| Crystal | Space group | System | measured | Functional | Volume [Å^3/atom] |
|---|---|---|---|---|---|
| rhombohedral Y3Mn2Sb3O14 | R-3m | - | - | PBE+U | 12.8 |
| 39R-silicon carbide | R3m | biaxially strained by +1.5% in the (11-20) plane | unstrained SiC (P3m1): volume 10.35 Å³/atom (diffraction) | MACE-MPA-0 (machine-learned potential) | 10.8 |
| hexagonal Pt4GeSi | P-6m2 | - | - | PET-OMat-S (machine-learned potential) | 15.6 |
| rhombohedral SnSiGe2 | R3m | uniaxially strained by +2.4% along [0001] | - | PET-MAD-S 1.6 (machine-learned potential) | 25.4 |
| trigonal MgFeTe2 | P3m1 | - | - | PBEsol | 29.6 |
| tetragonal Ba2SrTi3O9 | P4/mmm | uniaxially strained by -1.5% along [100] | - | PET-OMat-S (machine-learned potential) | 12.7 |
| 1T-chromium diselenide | - | biaxially strained by -1.5% in the (0001) plane | - | LDA | 18.4 |
| monoclinic CsRbI8 | Pc | biaxially strained by -1% in the (001) plane | - | PET-MAD-S 1.6 (machine-learned potential) | 46.7 |
| MnFeNi2 | Pmmm | -2% biaxial strain in the (100) plane | - | PBE | 11.6 |
| ZrTi2N3 | P-3m1 | +0.75% uniaxial strain along [0001] | - | PET-OMAD-S (machine-learned potential) | 10.1 |
| monoclinic GaB3N3P | Cm | - | - | vdW-DF-C09 | 11.1 |
| orthorhombic SrCaSn2O6 | Imm2 | - | - | r2SCAN | 13.0 |